crystal, space group, case, method, remark, result, expt.
HfZrTiS6, Cm, -, PET-OMat-S+D3(BJ) (machine-learned potential), -, lowest optical phonon at the zone centre (negative if imaginary) -46.04 cm⁻¹, -
HfTiCu2Ge4, P4mm, "neutral Hf vacancy, 32-atom cell", r²SCAN, -, mean outward shift of the defect site's first shell of neighbours -0.037 Å; largest shift of a host atom 0.076 Å, -
Ti6Ga2O, Fm-3m, "(111) slab, 13.9 Å thick film", MACE-MPA-0 (machine-learned potential), -, surface energy 2.0 J/m², -
GdAlO3 perovskite, -, -, r2SCAN0, -, calculated widest gap near the Fermi level 7.628 eV; calculated gap between filled and empty levels 7.628 eV; largest spin moment on one atom 6.960 μB, "optical gap = 7.08 eV (host exciton energy), ordered moment = 6.1 μB (for Gd, below 0.83 of the Néel temperature, neutron diffraction)"
In4P2AsSb, P3m1, -, HISS, -, calculated gap between filled and empty levels 0.189 eV, -
In5Al3N8, Pm, "neutral In vacancy (site 1 of 4), 32-atom cell", HSE06, -, calculated widest gap near the Fermi level 1.063 eV; calculated gap between filled and empty levels 1.063 eV; net spin moment of the cell 3 μB; largest spin moment on one atom 0.691 μB, -
Ni2CuAl, I4/mmm, -, LDA, doubtful: it includes the strain energy of another functional's geometry, formation energy -0.4 eV per atom, "Ni2CuAl (alloy, Pm-3m): formation enthalpy = -0.4032 eV/atom (high-temperature direct reaction calorimetry)"
perovskite CaTiO3, Pnma, "Y replacing Ca (Y_Ca), 1 out of 8", LDA, doubtful: it includes the strain energy of another functional's geometry, substitution energy -1.2 eV, -